When Na5LiS6 in Amm2 (-1.5% biaxial strain in the (001) plane) is calculated with GGA-PBE, the maximum distance from Li to its first-shell neighbors is 2.810 angstrom and the out-of-plane strain ε_⊥ for the (001) orientation is 0.914 %.
We ran r2SCAN+D3(BJ)-ATM on alpha-GaPO4 in P3121 (+1.5% shear strain between [1-100] and [0001]) and found that its energy relative to the unstrained structure is 0.338 meV/atom and its shearing stress is 0.568 GPa.
We ran MACE-MPA-0 (machine-learned potential) on Ir3RhO8 in #65 and found that its G_Hill is 76.96 GPa, its polycrystalline Young's modulus (Hill) is 208.6 GPa, its Voigt-Reuss-Hill Poisson ratio ν_VRH is 0.355, its aggregate compressional wave velocity V_P is 5.826 km/s, its shear sound speed (polycrystalline) is 2.760 km/s and its Debye temperature (elastic) is 414.9 K.
Measurements on unstrained BiOBr (P4/nmm) find a volume of 20.64 Å³/atom (diffraction). We ran PBE+D3(BJ) on tetragonal BiOBr in #129 (biaxially strained by +0.8% in the (001) plane) and found that its atomic volume is 21.0 A^3/atom.
When TaNbW2S8 in Pmm2 is calculated with PBE+D3(BJ), the atomic volume is 18.0 A^3/atom.
We ran LDA on InC in #225 and found that its C44 is 60.44 GPa, its Voigt-Reuss-Hill Poisson ratio ν_VRH is 0.306, its aggregate compressional wave velocity V_P is 5.552 km/s, its shear sound speed (polycrystalline) is 2.937 km/s and its Debye temperature (elastic) is 412.7 K.
Measurements on unstrained Co2P (Pnma) find a density of 7.55 g/cm³ (X-ray). When Co2P in #225 (biaxially strained by +1.5% in the (001) plane) is calculated with GGA-PBEsol, the theoretical density is 7.315 g/cm^3, the average nearest-neighbor distance ⟨d_NN⟩ is 2.222 angstrom, the distance from phosphorus to the closest atom in its first coordination shell is 2.222 angstrom, the maximum distance from P to its first-shell neighbors is 2.222 angstrom and the out-of-plane strain ε_⊥ for the (001) orientation is -0.834 %.
We ran rev-vdW-DF2 on Pb8S3Se5 in #6 (biaxially strained by -0.8% in the (001) plane) and found that its maximum distance from Pb to its first-shell neighbors is 3.137 angstrom and its out-of-plane strain ε_⊥ for the (001) orientation is 0.137 %.
When WSe3 in P6/mmm is calculated with PET-OMAD-S (machine-learned potential), the G_Hill is 27.42 GPa, the polycrystalline Young's modulus (Hill) is 71.84 GPa, the C11 is 124.4 GPa, the C12 is 34.41 GPa, the C13 is 20.96 GPa and the C33 is 168.7 GPa.
As measured, unstrained TiN (Fm-3m) has a volume of 9.51 Å³/atom (diffraction). When TiN in P63/mmc (+2% uniaxial strain along [11-20]) is calculated with GFN1-xTB (tight binding), the atomic volume is 9.9 A^3/atom.
When SnCdSi2O7 in #5 (biaxially strained by -1.5% in the (001) plane) is calculated with PBE0@PBE, the calculated band gap is 5.18 eV.
When Zr2BiKO6 in #12 (biaxially strained by +1.5% in the (010) plane) is calculated with HSE06@PBE, the calculated band gap is 3.99 eV.
We ran GGA-PBE on SrPbSn2O6 in Amm2 (+3% uniaxial strain along [010]) and found that its energy relative to the unstrained structure is 6.184 meV/atom and its uniaxial normal stress (compression negative) is 4.715 GPa.
In the lab, Mn2Zr (MgZn2 type (C14), P63/mmc) shows a = 5.03, c = 8.22 Å. We ran GGA-PBEsol on Mn2Zr Laves phase (NM calculation) and found that its cell length a is 4.854 angstrom, its c is 8.071 angstrom, its theoretical density is 8.110 g/cm^3 and its average nearest-neighbor distance ⟨d_NN⟩ is 2.552 angstrom.
We ran RPBE on BiSbTe3 in Pnma and found that its average electron effective mass is 0.23 m_e.
When Nb3N2 in #166 is calculated with SevenNet-l3i5 (machine-learned potential), the lowest zone-center optical phonon frequency (negative if imaginary) is -38.02 1/cm.
We ran GGA-PBEsol on Al2CuSe4 in #227 and found that its lowest zone-center optical phonon frequency (negative if imaginary) is 85.03 1/cm.
In the lab, AlScO3 (Pnma) shows a volume of 9.30 Å³/atom (283 K, diffraction). We ran GGA-PBE on AlScO3 in #148 (R3-type order, 64% pairs of dissimilar atoms) and found that its atomic volume is 10.3 A^3/atom.
In experiments on unstrained PbFCl (P4/nmm), the volume is 20.32 Å³/atom (diffraction). We ran GGA-PBEsol on matlockite PbFCl (biaxially strained by -2.25% in the (001) plane) and found that its atomic volume is 19.5 A^3/atom.
We ran rev-vdW-DF2 on ReWTe4 in #187 and found that its atomic volume is 25.7 A^3/atom.
We ran PBE+D3(BJ) on Zn3MgO4 in #38 (biaxially strained by -3.6% in the (010) plane) and found that its hole conductivity effective mass (directional harmonic mean) is 0.675 m_e, its energy relative to the unstrained structure is 21.26 meV/atom and its mean in-plane normal stress in the tension-positive convention is -7.675 GPa.
We ran GGA-PBEsol on Rh3Si2 in #164 (biaxially strained by +2% in the (0001) plane) and found that its lowest zone-center optical phonon frequency (negative if imaginary) is 162.9 1/cm.
When Cd2MoSiO6 in Fm-3m is calculated with MACE-MPA-0 (machine-learned potential) (remark: without LO-TO splitting), the maximum zone-center phonon frequency (no LO-TO splitting) is 828 1/cm.
When Ti2Ni3PtSi2 in #6 (-1.2% strain applied along the [001] axis) is calculated with GGA-PBEsol, the atomic volume is 12.7 A^3/atom.
When an atomically thin sheet of Hf3S4Se2 (biaxially strained in plane by -0.75%) is calculated with GGA-PBEsol, the CBM depth below vacuum is 5.09 eV.
We ran GGA-PBE on NiPtFeMn in #25 (biaxially strained by +3% in the (010) plane) (remark: doubtful) and found that its calculated band gap is 0.00 eV.
When B6N5P in #8 (biaxially strained by +2% in the (010) plane) is calculated with r²SCAN, the calculated band gap is 1.45 eV.
We ran MACE-MPA-0 (machine-learned potential) on NaSb in #123 (in the NaPb lattice) and found that its lowest zone-center optical phonon frequency (negative if imaginary) is 85.78 1/cm.
When Al4CoIr in #123 is calculated with r²SCAN, the DOS within ~0.2 eV of E_F is 0.343 states/eV per atom.
When CuAg2Co in #187 (biaxially strained by +0.5% in the (0001) plane) is calculated with GGA-PBE, the mean Fermi velocity ⟨v_F⟩ is 4.456 10⁵ m/s, the spin polarization ratio near the Fermi energy is -54.67 %, the largest single-site spin moment (m_max) is 1.817 μ_B, the energy relative to the unstrained structure is 0.364 meV/atom and the mean in-plane normal stress in the tension-positive convention is 1.143 GPa.
Experimentally, SnBaO3 (Pm-3m) has a density of 7.24 g/cm³ (cubic, 298 K) and a = 4.123 Å (powder X-ray diffraction). We ran GGA-PBEsol on cubic SnBaO3 in #221 and found that its theoretical density is 7.141 g/cm^3, its average nearest-neighbor distance ⟨d_NN⟩ is 2.239 angstrom, its cell length a is 4.135 angstrom and its ⟨d_NN⟩ (Ba site, 12-fold coordination) is 2.924 angstrom.
We ran HSE06@PBE on GaAl2P2As in #44 and found that its calculated smallest valence-to-conduction band gap at the same k-point is 2.289 eV.